{"formula": "HfSiC₂", "sg": "#6", "xc": "PET-OMat-S (machine-learned potential)", "remark": "without LO-TO splitting", "top zone-centre optical mode [1/cm]": 844}
{"formula": "L12 MnNi3", "sg": "Pm-3m", "case": "+1% biaxial strain in the (111) plane, other dimensions held", "xc": "PBEsol", "electronic DOS g(EF) [states/eV per atom]": 1.033, "mean Fermi speed [10⁵ m/s]": 2.389, "electron spin polarization in an energy window around EF [%]": 2.74, "maximum local spin moment [Bohr magnetons]": 3.111, "strain-induced change in total energy [meV atom⁻¹]": 3.149, "average in-plane stress (tensile positive) [GPa]": 4.770, "measured": "unstrained MnNi3 (Pm-3m): ordered moment 3.15 μB (for Mn, atomically ordered alloy, approximate value)"}
{"formula": "YTaO₄", "sg": "#119", "xc": "PBE", "a-axis length [Å]": 4.018, "unit-cell parameter c [Å]": 11.11, "mass density [g/cm³]": 6.181, "mean nearest-neighbour distance [Å]": 2.028, "measured": "YTaO4 (phase not stated): density 7.5 g/cm³ (Nb-activated phosphor)"}
{"formula": "GeSi₄C₅", "sg": "#119", "case": "under uniaxial strain of -2.4% in the [110] direction", "xc": "LDA", "electron effective mass [mₑ]": 0.29}
{"formula": "YInBN3", "sg": "I4mm", "xc": "PBE", "remark": "doubtful: the gap is so narrow that the bands may be inverted", "electron effective mass [mₑ]": 0.17}
{"formula": "MoAl₅", "sg": "#182", "xc": "EAM (force field)", "bulk modulus [GPa]": 66}
{"formula": "CrAu₄", "sg": "#87", "case": "under uniaxial strain of +1% in the [100] direction", "xc": "MACE-MPA-0 (machine-learned potential)", "strain-induced change in total energy [meV atom⁻¹]": 0.392, "σ_uniaxial (tensile > 0) [GPa]": 0.720}
{"formula": "SnSi₇", "sg": "#38", "case": "biaxially strained by +2% in the (001) plane, cell otherwise fixed", "xc": "r2SCAN", "calculated Eg^dir [eV]": 0.565}
{"formula": "PbB₂SiO₆", "sg": "#148", "xc": "SevenNet-0 (machine-learned potential)", "single-crystal elastic constant C44 [GPa]": 34.82, "Voigt-Reuss-Hill Poisson ratio ν_VRH": 0.311, "polycrystalline longitudinal sound velocity [km s⁻¹]": 6.044, "shear sound speed (polycrystalline) [km s⁻¹]": 3.165, "Debye temperature ΘD from the average sound velocity [K]": 477.9}
{"formula": "GaAl₂P₂As", "sg": "#44", "case": "sheared by +3% between the [001] and [100] axes", "xc": "PBE0@PBE", "calculated Eg^dir [eV]": 2.888}
{"formula": "PdSn4", "sg": "Ccce", "xc": "r2SCAN", "formation enthalpy [eV atom⁻¹]": -0.2, "measured": "formation enthalpy -135 kJ/mol"}
{"formula": "NaInW₂O₈", "sg": "#82", "xc": "PET-MAD-S 1.6 (machine-learned potential)", "G_VRH [GPa]": 21.89, "Young's modulus (Voigt–Reuss–Hill average) [GPa]": 61.14, "single-crystal elastic constant C11 [GPa]": 165.8, "single-crystal elastic constant C12 [GPa]": 81.52, "single-crystal elastic constant C13 [GPa]": 65.84, "single-crystal elastic constant C33 [GPa]": 134.6}
{"formula": "FePd", "sg": "#221", "xc": "PBE", "remark": "not the ground state", "density of states N(E) averaged over approximately EF ± 0.2 eV [states/eV per atom]": 1.426, "mean Fermi speed [10⁵ m/s]": 2.813, "electron spin polarization in an energy window around EF [%]": -82.25, "maximum local spin moment [Bohr magnetons]": 3.124, "energy relative to the CuPt-type phase [meV atom⁻¹]": 47.20, "measured": "FePd (CuAu (L1_0) type, ordered, P4/mmm): ordered moment 2.9 μB (for Fe, extrapolated to 0 K, neutron diffraction and magnetization)"}
{"formula": "MoSi2-type Cr₂Al", "case": "under uniaxial strain of +1% in the [110] direction", "xc": "CHGNet 0.3.0 (machine-learned potential)", "remark": "without LO-TO splitting", "top zone-centre optical mode [1/cm]": 315}
{"formula": "K₂As₂SnS₆", "sg": "#147", "case": "under uniaxial strain of +0.75% in the [112̄0] direction", "xc": "PBE", "strain-induced change in total energy [meV atom⁻¹]": 0.259, "σ_uniaxial (tensile > 0) [GPa]": 0.403}
{"formula": "Pb₂ZrTiO₆", "sg": "#99", "xc": "RPBE", "remark": "doubtful: it includes the strain energy of another functional's geometry", "formation enthalpy [eV atom⁻¹]": -2.2}
{"formula": "PtNi3Si2", "sg": "P-3m1", "xc": "SevenNet-0 (machine-learned potential)", "remark": "without LO-TO splitting", "top zone-centre optical mode [1/cm]": 377}
{"formula": "SbAgF₄", "sg": "#166", "xc": "SevenNet-0 (machine-learned potential)", "lowest ω_opt(Γ) (< 0 if imaginary) [1/cm]": -184.1}
{"formula": "Al5P4Bi", "sg": "I-4", "xc": "HSE06@PBE", "calculated band gap Eg [eV]": 1.9}
{"formula": "monoclinic NaOH", "case": "under uniaxial strain of -2% in the [100] direction", "xc": "PET-OMat-S (machine-learned potential)", "strain-induced change in total energy [meV atom⁻¹]": 1.147, "σ_uniaxial (tensile > 0) [GPa]": -1.694}
{"formula": "tetragonal perovskite BaTiO₃", "case": "under uniaxial strain of +1.2% in the [110] direction", "xc": "HSEsol", "calculated Eg^dir [eV]": 3.495, "measured": "unstrained BaTiO3 (P4mm): smallest direct gap 3.05 eV (298 K, optical absorption)"}
{"formula": "SbBN₂", "sg": "#51", "xc": "rVV10", "formation enthalpy [eV atom⁻¹]": 0.3}
{"formula": "Li₂ZnSnS₄", "sg": "#121", "xc": "PBE", "cell volume per atom [Å³ per atom]": 22}
{"formula": "Ru₄GeSi₃", "sg": "#146", "xc": "GW (G0W0 from PBE)", "remark": "doubtful: the step to a band edge, which was taken from another method's bands, may not hold here", "calculated band gap Eg [eV]": 0.3}
{"formula": "MgCu₂O₃", "sg": "#156", "case": "under an applied pressure of 16 GPa", "xc": "PBEsol", "cell volume per atom [Å³ per atom]": 10, "measured": "MgCu2O3 (Pmmn) at ambient pressure: volume 9.94 Å³/atom (diffraction)"}
{"formula": "AgCuCl₂", "sg": "#160", "case": "under an applied pressure of 6 GPa", "xc": "r2SCANh", "calculated Eg^dir [eV]": 1.637}
{"formula": "In₂PAs", "sg": "#156", "case": "under uniaxial strain of -0.5% in the [0001] direction", "xc": "LDA", "remark": "without LO-TO splitting", "top zone-centre optical mode [1/cm]": 313}
{"formula": "Sn₃CdO₄", "case": "sheet", "xc": "HSE06@PBE", "remark": "doubtful", "conduction band minimum below the vacuum level [eV]": 3.5}
{"formula": "InAl₃N₄", "sg": "#156", "case": "under an applied pressure of 4 GPa", "xc": "PBEsol", "electron effective mass [mₑ]": 0.27}
{"formula": "FeNi₂O₄", "sg": "#227", "case": "ε_biax = -1.5% in the (001) plane", "xc": "PBEsol", "remark": "doubtful", "cell volume per atom [Å³ per atom]": 9}
{"formula": "Cs₂SrV₄O₁₂", "sg": "#123", "case": "under uniaxial strain of -3% in the [001] direction", "xc": "AM05", "mh* (harmonic average over directions) [mₑ]": 2.389}
{"formula": "Mn₂SeTe", "sg": "#156", "case": "fixed Zn₂SeTe cell", "xc": "PBE", "remark": "doubtful", "density of states N(E) averaged over approximately EF ± 0.2 eV [states/eV per atom]": 0.534, "electron spin polarization in an energy window around EF [%]": -50.80}